Experiment gives Al (Fm-3m) a volume of 16.60 Å³/atom (diffraction).
Q: What does LDA give for alpha-aluminum?
A: The volume per atom is 15.8 A^3/atom.

Task: estimate the GGA-PBEsol result for Zn5S3Se2 (Cm).
Answer: volume per atom 20.4 A^3/atom

Q: What does GGA-PBEsol give for CoNiSi4 (#123) (1.5 GPa)?
A: The lowest ω_opt(Γ) (< 0 if imaginary) is 186.1 cm-1.

Q: What does GGA-PBE give for SnGe2Si3N8 (Pm) (+2% uniaxial strain along [001], other dimensions held)?
A: The theoretical Eg is 2.16 eV.

Task: estimate the GGA-PBE result for ordered W0.5Mo0.5O3 (#38) (shear strain of +2.25% between the [010] and [001] directions).
Answer: energy difference ΔE with respect to the unstrained lattice 0.821 meV atom⁻¹ and tangential stress 0.806 GPa

In the lab, Fe (Fm-3m) shows a volume of 11.58 Å³/atom (diffraction).
Task: estimate the LDA result for fcc iron (remark: not the ground state; doubtful).
Answer: volume per atom 9.6 A^3/atom

Task: estimate the GGA-PBE result for VSi5C6 (#156).
Answer: magnetic moment per atom 0.07 μB/atom

Q: What does r²SCAN give for tellurium (#221)?
A: The electronic DOS in a window of about ±0.2 eV centered on the Fermi energy is 0.535 states/eV per atom and the avg. Fermi velocity vF is 16.35 10⁵ m/s.

Q: What does rSCAN give for GaAlAsSb (#160)?
A: The volume per atom is 26.1 A^3/atom.

Task: estimate the GGA-PBEsol result for In2AlP2As (#44) (-3% strain applied along the [010] axis).
Answer: distance from As to its farthest first-shell neighbor 2.614 Å and average lateral strain 0.813 %

Task: estimate the GGA-PBEsol result for AgAlSeS (#24) (biaxial ε∥ = -3%, (001) plane).
Answer: energy difference ΔE with respect to the unstrained lattice 8.239 meV atom⁻¹ and average in-plane stress (σxx + σyy)/2 (tensile > 0) -1.959 GPa

Task: estimate the GGA-PBEsol result for Sc2GaAlN4 (#139).
Answer: crystal density 4.951 g/cc, mean NN distance 2.074 Å, lattice parameter along the a axis 4.369 Å and cell length c 17.05 Å

Task: estimate the LDA result for MoReS2Se2 (#156).
Answer: DOS at EF 0.535 states/eV per atom

Task: estimate the GGA-PBEsol result for CdSnO3 (R32) (remark: doubtful).
Answer: mh* (harmonic average over directions) 1.609 m_0

Task: estimate the GW (G₀W₀@PBE) result for BaPbTiSnO6 (#216).
Answer: theoretical Eg 3.84 eV

Task: estimate the optB88-vdW result for niobium phosphide (#109).
Answer: volume per atom 16.3 A^3/atom